Simulation summary

Task: estimate the rev-vdW-DF2 result for Hg<sub>3</sub>TeI<sub>2</sub> in P1.
Answer: net moment 0.0 μB/atom

Q: What does r2SCAN give for Cs<sub>2</sub>ReBr<sub>6</sub> in Fm-3m?
A: The volume is 35 Å³/atom.

Q: What does r2SCAN+rVV10 give for Ra<sub>3</sub>IBr<sub>5</sub> in Imm2?
A: The volume is 42 Å³/atom.

Task: estimate the r2SCAN result for LiGdSiSe4 in Pnma.
Answer: energy of formation -1.3 eV/atom

Task: estimate the r2SCAN+U result for LiFe<sub>2</sub>Cl<sub>5</sub> in I4<sub>1</sub>/amd.
Answer: net moment 0.0 μB/atom

Q: What does PBE give for Li<sub>6</sub>BN<sub>3</sub> in R-3c?
A: The net moment is 0.0 μB/atom.

Task: estimate the r2SCAN result for Gd2CO in R-3m.
Answer: volume 16 Å³/atom

Q: What does r2SCAN+rVV10 give for ScZr2ICl6 in P312?
A: The density is 3.54 g/cm³, the energy above competing phases is 52 meV/atom and the cohesive energy is 4.58 eV/atom.

Task: estimate the r2SCAN+rVV10 result for BaMg2Br6 in P-31m.
Answer: net moment 0.0 μB/atom

Q: What does r2SCAN give for La2MoO6 in R-3?
A: The energy of formation is -3.0 eV/atom.

In the lab, K2O (Fm-3m) shows a volume of 22.22 Å³/atom (diffraction).
Task: estimate the r2SCAN result for antifluorite K<sub>2</sub>O.
Answer: volume 21 Å³/atom

Q: What does PBEsol give for LuPaPt<sub>2</sub> in Amm2?
A: The net moment is 0.0 μB/atom.

Q: What does a test of r2SCAN+rVV10's magnetic order (no splitting calculated) give for LiMnS<sub>2</sub> in I4<sub>1</sub>/amd?
A: The mean altermagnetic splitting in HSE06 is 0.000 eV.

Q: What does r2SCAN give for MnPd<sub>7</sub> in Fm-3m?
A: The energy of formation is -0.2 eV/atom.

When HgTe (F-43m) is measured, the band gap is 0.0 eV (300 K).
Task: estimate the HSE06 result for wurtzite HgTe in P6<sub>3</sub>mc.
Answer: calculated band gap 0.0 eV

Q: What does HSE06 give for Ba2FeSbO6 in Fm-3m?
A: The net moment is 0.0 μB/atom.